Calculated properties

Formula & Space group & Case & Method & Remark & ΔE_f [eV atom⁻¹] & expt. \\
\hline
Ru₄WV₅ & P4/mmm & - & DFT-LDA & doubtful: it includes the strain energy of another functional's geometry & -0.18 & - \\
FeMoTi₆ & I4/mmm & - & AM05 & doubtful: it includes the strain energy of another functional's geometry & -0.08 & - \\
Sn₄Si₇C & P3m1 & - & vdW-DF & doubtful: it includes the strain energy of another functional's geometry & 0.47 & - \\
GaCo₃ & Fm3̄m & - & LAK & - & -0.11 & - \\
CGeSi3 & C2/m & - & r2SCAN meta-GGA & - & 0.33 & - \\
Pt₈Sc₂P & P4/mmm & - & DFT-LDA & doubtful: it includes the strain energy of another functional's geometry & -0.96 & - \\
BaKNiF6 & P312 & - & DFT (PBEsol) & - & -2.61 & - \\
Au₃YAs₂ & C2/m & - & optPBE-vdW & doubtful: it includes the strain energy of another functional's geometry & -0.36 & - \\
Zn₄Hg₃S₃Te₄ & R3m & - & DFT (PBEsol) & - & -0.32 & - \\
α-WO₃ & P4/nmm & - & HSE06 hybrid DFT & - & -2.12 & WO3 (monoclinic, P21/c): formation enthalpy = -842.7 kJ/mol, or -2.184 eV/atom (298 K) \\
Ta2Mo5 & C2/m & - & HSE06 hybrid DFT & - & -0.16 & - \\
Au2Ag2In & C2/c & - & r2SCAN meta-GGA & - & -0.13 & - \\
Pd₈Os & I4/mmm & - & HSE06 hybrid DFT & doubtful & 0.04 & - \\
PtSSe & I2₁2₁2₁ & - & r2SCAN meta-GGA & - & 0.11 & - \\
InZnVF6 & P312 & spins ferromagnetic & r2SCAN meta-GGA & - & -2.67 & - \\
V6Cr5Tl & Immm & - & HSE06 hybrid DFT & doubtful: it includes the strain energy of another functional's geometry & 0.45 & - \\
Nb₃TiP₄ & Pmm2 & - & DFT (PBEsol) & - & -0.92 & - \\
InRh₂Nb₂ & I4/mmm & - & MACE-MPA-0 (machine-learned potential) & - & -0.37 & - \\
Hg₄Mg₃Se₂Te₅ & R3m & - & PET-OMat-S (machine-learned potential) & - & -0.53 & - \\
Rb2PdH6 & Fm-3m & - & HSE06 hybrid DFT & - & -0.27 & - \\
SnCu₅Mg & P4/mmm & - & HSE06 hybrid DFT & - & 0.05 & - \\
Ru₃Ge & P6₃/mmc & - & HSE06 hybrid DFT & - & 0.10 & - \\
SmNaTl₂Cl₆ & Fm3̄m & - & DFT (PBEsol) & - & -1.55 & - \\
Gd4SnPTe2 & P2/m & - & DFT (PBEsol) & - & -1.35 & - \\
GaIr & P2₁/c & - & r2SCAN+D3(BJ) & doubtful: it includes the strain energy of another functional's geometry & -0.39 & GaIr (Pm-3m): formation enthalpy = -86.6 kJ/mol (298 K, direct synthesis calorimetry) \\
Zn₄Ru₄MgLi₃ & Cm & - & r2SCAN+D3(BJ)-ATM+SOC & - & 0.02 & - \\
In₃Pd₄La₂Si & P4̄m2 & - & MS-PBEl & - & -0.70 & - \\
SnCd₄S₄Te & R3m & - & rev-vdW-DF2 & - & -0.55 & - \\
V2TaNbO8 & Cmm2 & spins ferromagnetic & r2SCAN+rVV10 & doubtful: it includes the strain energy of another functional's geometry & -2.91 & - \\
CuAg₂SrF₈ & I4̄ & - & r2SCAN meta-GGA & - & -2.10 & - \\
SnIrZrLi & F4̄3m & - & DFT-LDA & - & -0.82 & - \\
LaCu2Ga & R-3m & - & r2SCAN meta-GGA & - & -0.36 & - \\